LaTaN₃ (Pmmm, No. 47); DFT-r2SCAN; atomic volume: 13.6 Å^3/atom
MgCrAs₂ (P3̄m1, No. 164); DFT-r2SCAN; atomic volume: 18.4 Å^3/atom
CsVI3 (P63/mmc); DFT-r2SCAN; atomic volume: 40.1 Å^3/atom [measured: volume 38.72 Å³/atom (diffraction)]
indium fluoride (R3̄c, No. 167); DFT-PBE; atomic volume: 16.4 Å^3/atom [measured: volume 15.19 Å³/atom (diffraction)]
LaSeCl (P6̄2m, No. 189); DFT-PBE; atomic volume: 25.5 Å^3/atom
CaAl₂P₂ (P6₃/mmc, No. 194); DFT-PBEsol; atomic volume: 21.0 Å^3/atom
Tl₂CuBeF₆ (P2₁/m, No. 11); DFT-r2SCAN; atomic volume: 16.7 Å^3/atom
Sr₂LaVO₆ (Cmc2₁, No. 36), non-spin-polarized; DFT-r2SCAN; atomic volume: 16.4 Å^3/atom
LaLuAl₂O₆ (Pmc2₁, No. 26); DFT-r2SCAN; atomic volume: 10.5 Å^3/atom
LiLaTiO₄ (Ama2, No. 40); DFT-r2SCAN; atomic volume: 13.2 Å^3/atom [measured: LiLaTiO4 (P4/nmm): volume 12.28 Å³/atom (diffraction)]
Li₁₇Sr₂ (R3̄m, No. 166); DFT-PBEsol; atomic volume: 24.1 Å^3/atom
Lu₂SbS₃Br₃ (P2₁/m, No. 11); r2SCAN+D4; atomic volume: 28.8 Å^3/atom
KFePdF6 (P4/nmm); r2SCAN+U; atomic volume: 15.2 Å^3/atom
PdPoF₄ (I4/mcm, No. 140), non-spin-polarized; r2SCAN+rVV10; atomic volume: 15.1 Å^3/atom
Mg2PbAs2 (P-3m1); r2SCAN+rVV10; atomic volume: 24.3 Å^3/atom
VSiO₄ (I4₁md, No. 109); r2SCAN+U; atomic volume: 8.8 Å^3/atom
lacunar spinel GaTa₄Se₈; DFT-PBE; atomic volume: 22.3 Å^3/atom [measured: volume 21.37 Å³/atom (293 K, diffraction)]
B2 MgRh; DFT-PBE; atomic volume: 15.2 Å^3/atom [measured: volume 14.88 Å³/atom (diffraction)]
CaZn (Cmcm, No. 63); DFT-PBE; atomic volume: 26.6 Å^3/atom
MnSbO2(OH) (Cc); r2SCAN+U; atomic volume: 12.9 Å^3/atom
KHgAu(CN)3 (C2/m); r2SCAN+rVV10; atomic volume: 18.6 Å^3/atom
strontium sulfate (Cmcm, No. 63); DFT-PBE; atomic volume: 15.1 Å^3/atom [measured: SrSO4 (Pnma): volume 12.83 Å³/atom (diffraction)]
CuFeO2 (Pna21); r2SCAN+rVV10; atomic volume: 11.4 Å^3/atom [measured: CuFeO2 (R-3m): volume 11.41 Å³/atom (diffraction)]
BeCN₂ (Cmc2₁, No. 36); DFT-r2SCAN; atomic volume: 9.4 Å^3/atom
CsYF₃ (Pm3̄m, No. 221), non-spin-polarized; DFT-r2SCAN; atomic volume: 19.5 Å^3/atom
RbAgFe₂O₄ (P6₃22, No. 182); r2SCAN+U; atomic volume: 15.9 Å^3/atom
Zr₃Ti₂Sn₃C (P6₃/mcm, No. 193); DFT-r2SCAN; atomic volume: 18.8 Å^3/atom
germanium tetrafluoride (I4̄3m, No. 217); r2SCAN+D4; atomic volume: 15.1 Å^3/atom [measured: volume 16.50 Å³/atom (diffraction)]
MgIrGa (I4mm, No. 107); DFT-r2SCAN; atomic volume: 15.1 Å^3/atom
CdSnSBr₂ (Cmcm, No. 63); r2SCAN+rVV10; atomic volume: 27.1 Å^3/atom
CsIrSe₂ (P3̄m1, No. 164); DFT-r2SCAN; atomic volume: 25.9 Å^3/atom
Li₃CrF₆ (R3̄, No. 148); r2SCAN+U; atomic volume: 10.0 Å^3/atom